Calculated properties

compound & symmetry & functional & cell volume per atom [Å^3/atom] & observed \\
\hline
GeVTe6 & C2/m & r2SCAN+rVV10 & 29.6 & - \\
Hg2CdTe3 & Cc & r2SCAN+rVV10 & 34.7 & - \\
In$_{36}$OsTe$_{17}$Se$_{18}$ & #8 & r2SCAN+rVV10 & 31.7 & - \\
Mn24Al5 & I-43m & r2SCAN & 13.5 & - \\
LaScGa & P4/nmm & r2SCAN+rVV10 & 26.4 & - \\
Tm$_4$ZrN$_5$ & #87 & r2SCAN & 13.2 & - \\
Sr3Ti2O6 & I4/mmm & r2SCAN+rVV10 & 13.8 & - \\
KCd$_2$Zn$_2$P$_3$ & #166 & r2SCAN & 22.4 & - \\
CuCd3AlTe5 & C2221 & r2SCAN+rVV10 & 31.4 & - \\
Ag$_{18}$Bi$_5$RhSe$_{18}$ & #1 & r2SCAN+rVV10 & 23.0 & - \\
HfTaSe & #129 & r2SCAN & 20.6 & - \\
In$_{12}$RhV$_3$O$_{28}$ & #1 & r2SCANh & 11.8 & - \\
alpha-LiFePO$_4$ & - & r2SCAN+rVV10 & 10.2 & volume 10.40 Å³/atom (293 K, diffraction) \\
TaSe5 & Cmcm & r2SCAN+rVV10 & 24.8 & - \\
SrMg$_9$Ag$_2$ & #141 & r2SCAN & 23.4 & - \\
ZrBi & #194 & r2SCAN & 26.8 & ZrBi (Cmcm): volume 24.80 Å³/atom (293 K, diffraction) \\
chalcopyrite AgInSe$_2$ & - & r2SCAN & 28.1 & volume 27.27 Å³/atom (diffraction) \\
Mo12NiSi3 & Pmmm & r2SCAN & 14.5 & - \\
Pd$_2$Cu$_5$Al & #55 & r2SCAN & 12.6 & - \\
Zr$_4$AlGe$_7$ & #119 & r2SCAN & 18.1 & - \\
Bi3PtGe6O18 & P1 & r2SCAN & 14.6 & - \\
CuMnVO$_4$ & #63 & r2SCAN+U+rVV10 & 11.5 & volume 11.67 Å³/atom (293 K, diffraction) \\
LiBeP & #129 & r2SCAN & 13.0 & volume 13.15 Å³/atom (diffraction) \\
LaMg$_{11}$Cd & #12 & r2SCAN & 23.8 & - \\